First-principles data

Compound & Symmetry & Case & Functional & Theoretical lowest direct bandgap [eV] & experimental value \\
\hline
Ge2 S1 Se2 Sn2 Te1 & Pm, no. 6 & - & HSE06@PBE & 0.756 & - \\
trigonal Te & P3_121, no. 152 & -1% (10-10) biaxial strain & HSE06 & 0.386 & unstrained Te (P3221): band gap = 0.33 eV \\